## Na2LiMnH6 (P-3m1)
r2SCAN+rVV10 results
energy of formation: -0.24 eV per atom

## rhombohedral Co$_3$Pt$_2$Ni$_3$ intermetallic (R$\bar{3}$m, no. 166)
AM05 results
net moment: 1.00 μB per atom

## monoclinic VSn$_2$Se$_5$S (Cm, no. 8)
r2SCAN+D3(BJ) results
volume: 24.1 Å³ per atom

## beta-brass (CuZn) (Pm-3m), +1.5% biaxial strain in the (111) plane
WC results
density of states within about 0.2 eV of the Fermi level: 0.246 states/eV per atom
mean Fermi velocity: 12.96 10⁵ m/s
energy relative to the unstrained cell: 3.613 meV/atom
mean in-plane stress, positive in tension: 3.937 GPa

## monoclinic Y$_2$Ge$_3$Si$_2$ (C2/m, no. 12)
GGA-PBEsol results
lowest optical phonon at the zone centre (negative if imaginary): 86.41 cm⁻¹

## tetragonal Pd$_2$Ni intermetallic (I4/mmm, no. 139), no spin
WC results
computed band gap: 0.00 eV

## CF4 (C2/c)
rVV10 results
volume: 12.6 Å³ per atom
expt.: volume = 13.28 Å³/atom (diffraction)

## HfTaMn2 (I41/amd)
r²SCAN results
computed band gap: 0.00 eV